First-principles data

- YAg (Cmcm): PW91 (remark: doubtful: it includes the strain energy of another functional's geometry) E_f -0.35 eV per atom [experiment: YAg (Pm-3m): formation enthalpy -53.6 kJ/mol]
- hexagonal ZrSiC2 (P63mc): PBE E_f -0.03 eV per atom
- monoclinic magnesium metasilicate (C2/m): MACE-MPA-0 (machine-learned potential) E_f -2.73 eV per atom [experiment: MgSiO3 (I): formation enthalpy -1548.9 kJ/mol (298.15 K, HF solution calorimetry)]
- monoclinic MnCrF5 (C2/c): PBE+U E_f -3.01 eV per atom
- MnFe2CoNi8 (P4mm): WC (remark: doubtful: it includes the strain energy of another functional's geometry) E_f -0.07 eV per atom
- hexagonal YPtGa (P-62m): WC E_f -1.11 eV per atom
- Sr2FeCoO6 (Fm-3m): PBEsol E_f -1.98 eV per atom
- monoclinic ScInGa2O6 (Cm): r2SCAN (remark: doubtful: it includes the strain energy of another functional's geometry) E_f -2.34 eV per atom
- hexagonal Co4SnGe (P-6m2): PBEsol E_f 0.03 eV per atom
- MgFeSiO4 (Pnma): PBE+U E_f -2.77 eV per atom
- GeSe (P63/mmc): PBE (remark: doubtful: it includes the strain energy of another functional's geometry) E_f -0.16 eV per atom [experiment: GeSe (Pnma): formation enthalpy -0.261 eV/atom (298.15 K, fluorine combustion calorimetry)]
- CuSn2ZnO4 (P4mm): rev-vdW-DF2 E_f -1.11 eV per atom